First-principles data

WMo3Se8 (space group P-6m2), Nb substituting for Mo (site 1 of 2), 1 in 9 | GGA-PBEsol | theoretical largest gap near E<sub>F</sub> 0.592 eV | theoretical E<sub>LUMO</sub> − E<sub>HOMO</sub> 0.000 eV
Cs4PdPtC4 (space group P-3m1), Ba substituting for Cs (15-fold site), 25% Ba | r2SCAN meta-GGA | theoretical largest gap near E<sub>F</sub> 1.338 eV | theoretical E<sub>LUMO</sub> − E<sub>HOMO</sub> 0.000 eV
cubic O<sub>3</sub>SrTi (space group Pm-3m) | GGA-PBEsol | theoretical largest gap near E<sub>F</sub> 1.844 eV | theoretical E<sub>LUMO</sub> − E<sub>HOMO</sub> 1.844 eV; vs experiment: band gap 3.2 eV (powder, photoelectrochemical photocurrent spectrum)
C<sub>2</sub>Na<sub>2</sub>Pd (space group P-3m1), Ag substitutional on Pd (Ag<sub>Pd</sub>), 1 out of 6 | GGA-PBEsol | theoretical largest gap near E<sub>F</sub> 0.615 eV | theoretical E<sub>LUMO</sub> − E<sub>HOMO</sub> 0.000 eV; vs experiment: undoped C2Na2Pd (P-3m1): smallest direct gap 2.09 eV (powder, diffuse reflectance)
3C-CSi (space group F-43m) | WC | theoretical largest gap near E<sub>F</sub> 1.293 eV | theoretical E<sub>LUMO</sub> − E<sub>HOMO</sub> 1.293 eV; vs experiment: band gap 2.2 eV (3C, 298 K)
O<sub>4</sub>Se<sub>2</sub>Ti<sub>3</sub> (space group C2), neutral O vacancy defect (Vac<sub>O</sub>) (site 2 of 3), 27 atoms/cell | HSEsol (remark: doubtful) | theoretical largest gap near E<sub>F</sub> 1.783 eV
Cd<sub>3</sub>SeTe<sub>3</sub>Zn (space group R3m) | HSEsol | theoretical largest gap near E<sub>F</sub> 1.100 eV | theoretical E<sub>LUMO</sub> − E<sub>HOMO</sub> 1.100 eV
S<sub>2</sub>Si, Se substitutional on S (Se<sub>S</sub>) in a sheet, 1 out of 24 | HSE06@PBE | theoretical largest gap near E<sub>F</sub> 2.655 eV | theoretical E<sub>LUMO</sub> − E<sub>HOMO</sub> 2.655 eV
ordered W<sub>0.5</sub>Mo<sub>0.5</sub>O<sub>3</sub> (space group P4mm) | HSE06 hybrid DFT | theoretical largest gap near E<sub>F</sub> 1.234 eV | theoretical E<sub>LUMO</sub> − E<sub>HOMO</sub> 1.234 eV
Bi<sub>2</sub>GeSb<sub>2</sub>Te<sub>7</sub> (space group P-3m1) | rev-vdW-DF2 | theoretical largest gap near E<sub>F</sub> 0.247 eV | theoretical E<sub>LUMO</sub> − E<sub>HOMO</sub> 0.247 eV
BiSSb<sub>3</sub>Te<sub>5</sub> (space group Cm), neutral Te vacancy defect (Vac<sub>Te</sub>) (site 3 of 5), 30 atoms/cell | PBE0@PBE | theoretical largest gap near E<sub>F</sub> 0.866 eV | theoretical E<sub>LUMO</sub> − E<sub>HOMO</sub> 0.866 eV
willemite-II N<sub>4</sub>Si<sub>3</sub> (space group I-43d) | DFT-LDA | theoretical largest gap near E<sub>F</sub> 3.878 eV | theoretical E<sub>LUMO</sub> − E<sub>HOMO</sub> 3.878 eV; vs experiment: N4Si3 (amorphous): band gap 5.0 eV (298 K)